First-principles data

SOGGA gives MoIrNi [P2$_1$/m] (under biaxial strain of -1.5% in the (001) plane, other dimensions fixed) a density of states within about 0.2 eV of the Fermi level of 0.735 states/eV per atom.

GGA-PBEsol gives Ag$_4$SeO$_5$ [I4/m] (at the lattice parameters of Ag$_4$TeO$_5$) a density of states within about 0.2 eV of the Fermi level of 0.341 states/eV per atom.

HSE predicts that PtLi$_7$ [Fm$\bar{3}$m] (+2% equibiaxial strain in (001)) (remark: doubtful: the k-mesh, or the interpolation on it, may be too coarse) has a density of states within about 0.2 eV of the Fermi level of 0.253 states/eV per atom.

SCAN predicts that Ir$_3$Pt$_2$Al$_5$ [P4/mmm] has a density of states within about 0.2 eV of the Fermi level of 0.234 states/eV per atom.

r²SCAN predicts that WRh$_2$Al [P4/mmm] has a density of states within about 0.2 eV of the Fermi level of 0.272 states/eV per atom and a mean Fermi velocity of 6.723 10⁵ m/s.

r²SCAN+SOC predicts that SrLaRu$_2$Ge$_2$ [P4mm] has a density of states within about 0.2 eV of the Fermi level of 0.694 states/eV per atom.

LAK predicts that Ba$_2$TaTiO$_6$ [P4/mmm] has a density of states within about 0.2 eV of the Fermi level of 0.243 states/eV per atom.

GGA-PBEsol gives scandium monoantimonide (ScSb) [P4/mmm] a density of states within about 0.2 eV of the Fermi level of 1.239 states/eV per atom and a mean Fermi velocity of 2.902 10⁵ m/s.

EV93 predicts that Gd$_2$Pd$_6$In [P$\bar{3}$m1] (remark: doubtful) has a density of states within about 0.2 eV of the Fermi level of 0.375 states/eV per atom.

r²SCAN-L predicts that Sb$_4$SeTe$_5$ [Imm2] (P = 3 GPa) has a density of states within about 0.2 eV of the Fermi level of 0.621 states/eV per atom.

r²SCAN predicts that TiRuPt$_2$Si$_5$ [P3m1] (+0.75% uniaxial strain parallel to [0001]) has a density of states within about 0.2 eV of the Fermi level of 0.331 states/eV per atom, an energy relative to the unstrained cell of 0.452 meV/atom and a uniaxial stress, positive in tension of 1.339 GPa.

LDA gives TaCo [R-3m] a density of states within about 0.2 eV of the Fermi level of 1.578 states/eV per atom, a mean Fermi velocity of 2.939 10⁵ m/s, a spin polarisation near the Fermi level of -13.87 % and a largest spin moment on one atom of 0.597 μB.

GAM predicts that WRu3 [Imm2] (-1.5% uniaxial strain along [001]) has a density of states within about 0.2 eV of the Fermi level of 0.843 states/eV per atom and a mean Fermi velocity of 4.359 10⁵ m/s.

SOGGA gives CuNi$_4$Al$_5$ [P3m1] (P = 2 GPa) a density of states within about 0.2 eV of the Fermi level of 0.518 states/eV per atom.

r²SCAN gives chromium monoboride (CrB) [P6$_3$/mmc] a density of states within about 0.2 eV of the Fermi level of 0.686 states/eV per atom and a mean Fermi velocity of 2.849 10⁵ m/s.

HSE predicts that Sr$_2$TaO$_4$ [I4/mmm] (+3% uniaxial strain parallel to [100]) has a density of states within about 0.2 eV of the Fermi level of 0.245 states/eV per atom.

HSE predicts that La$_2$PdNiSb$_2$ [P$\bar{6}$m2] has a density of states within about 0.2 eV of the Fermi level of 0.412 states/eV per atom, a shear modulus (Hill average) of 38.58 GPa, a Young's modulus (Hill average) of 100.7 GPa, an elastic constant C11 of 159.2 GPa, an elastic constant C12 of 90.50 GPa and an elastic constant C13 of 49.22 GPa.

GGA-PBEsol gives Hf2ZrO [Cc] (+0.5% biaxial strain in the (001) plane) a density of states within about 0.2 eV of the Fermi level of 0.355 states/eV per atom, an energy relative to the unstrained cell of 0.736 meV/atom and a mean in-plane stress, positive in tension of 1.380 GPa.

LDA predicts that VMn4Mo5 [P4/mmm] has a density of states within about 0.2 eV of the Fermi level of 1.330 states/eV per atom.

r²SCAN predicts that WPdTe$_3$Se [P3m1] (remark: doubtful: it relaxed to a cell whose proportions differ from the given one's by over 8%) has a density of states within about 0.2 eV of the Fermi level of 0.321 states/eV per atom.

LDA predicts that carbon diselenide (CSe$_2$) [P6$_3$/mmc] (remark: doubtful: it relaxed to a cell whose proportions differ from the given one's by over 8%) has a density of states within about 0.2 eV of the Fermi level of 0.598 states/eV per atom and an energy relative to the Cmce structure of 624.2 meV/atom.

MS1 gives NiPt [Pmma] a density of states within about 0.2 eV of the Fermi level of 0.629 states/eV per atom, a mean Fermi velocity of 4.065 10⁵ m/s, a spin polarisation near the Fermi level of -34.41 % and a largest spin moment on one atom of 1.142 μB. In the lab, Ni0.5Pt0.5 (alloy, Fm-3m) shows an ordered moment of 0.28 μB (for Ni, magnetic diffuse neutron scattering).

AM05 predicts that fluorite-type PtSn$_2$ ([110], [001] shear strain component = +2.25%) has a density of states within about 0.2 eV of the Fermi level of 0.339 states/eV per atom, a mean Fermi velocity of 8.790 10⁵ m/s, an energy relative to the unstrained cell of 1.008 meV/atom and a shear stress of 0.659 GPa.

OFR2 gives hexagonal trinickel nitride (+1% uniaxial strain parallel to [1$\bar{1}$00]) a density of states within about 0.2 eV of the Fermi level of 0.602 states/eV per atom.